Simulation summary

Calculations on portlandite Ca(OH)2 with HSEsol, Reuss's bound, as under hydrostatic pressure yield a bulk modulus B of 33 GPa. As measured, it has a bulk modulus of 32.4 GPa (trigonal portlandite (brucite group), single crystal, Brillouin spectroscopy).
With r²SCAN+rVV10, we obtain for monoclinic barium gallium selenide BaGa4Se7 (space group Pc, No. 7) a lattice constant a of 7.648 Å, a unit-cell parameter b of 6.523 Å, a c lattice constant of 14.711 Å and an angle β between lattice vectors a and c of 121.09 °. When it is measured, a = 7.625, b = 6.511, c = 14.702 Å (X-ray diffraction, on the paper's own axes).
With HSE06+D3, we obtain for anti-ReO3 Cu3N an average volume per atom of 13.3 Å3/atom. As measured, it has a volume of 13.87 Å³/atom (diffraction).
Calculations on tetragonal europium iridium silicide EuIr2Si2 (space group I4/mmm, No. 139) with rev-vdW-DF2 yield a longitudinal sound velocity of 4.93 km s⁻¹, a S-wave velocity VS of 2.93 km s⁻¹ and a Debye characteristic temperature of 374 K. In experiments on it, the Debye temperature is 270 K (single crystal, calorimetric, low-temperature specific heat).
Calculations on rock-salt LiCl with PBE+D3 (remark: without LO-TO splitting) yield a highest phonon wavenumber at q = 0 (without LO–TO splitting) of 213 cm^-1. As measured, LiCl (Fm-3m) has a highest zone-centre phonon of 201 cm⁻¹ (film, far-infrared transmission).
Calculations on α-Na2B4O7 (space group P-1) with MS2 yield a lattice constant a of 6.519 Å, a unit-cell parameter b of 8.617 Å, a c lattice constant of 10.469 Å, an α of 93.18 °, an angle β between lattice vectors a and c of 94.60 ° and a unit-cell parameter γ of 90.60 °.
Calculations on monoclinic K3Ta2AsS11 (space group Cc, No. 9) with r²SCAN yield a lattice constant a of 14.435 Å, a unit-cell parameter b of 12.677 Å and an angle β between lattice vectors a and c of 99.78 °.
With revPBE+D3, we obtain for gamma-Ge3N4 a lattice constant a of 8.238 Å. When it is measured, a = 8.213 Å (powder, X-ray diffraction).
Calculations on tetragonal Sr3Cu2Sc2O5S2 (space group I4/mmm, No. 139) with B3LYP yield a theoretical direct gap Eg^dir of 3.21 eV. When Sr3Cu2Sc2O5S2 (I4/mmm) is measured, the band gap is 3.11 eV (powder, diffuse reflectance).
Calculations on monoclinic B4C (space group Cm, No. 8) (on the r2SCAN+rVV10 structure) with r²SCAN (remark: of the electrons alone, at long wavelengths) yield a refr. index of 2.60 and a linear birefringence of 0.0395. Measurements on B4C (trigonal, R-3m) find a refractive index of 3.231 (at 589 nm).
With HSE, we obtain for olivine-type Cd2GeO4 (space group Pnma) a lattice constant a of 11.237 Å, a unit-cell parameter b of 6.600 Å and a c lattice constant of 5.215 Å. As measured, it has a = 11.12, b = 6.57, c = 5.19 Å (diffraction, on the paper's own axes).
Calculations on MnV2O4 (space group Fd-3m) with r²SCAN+rVV10 yield a theoretical energy band gap of 0.19 eV.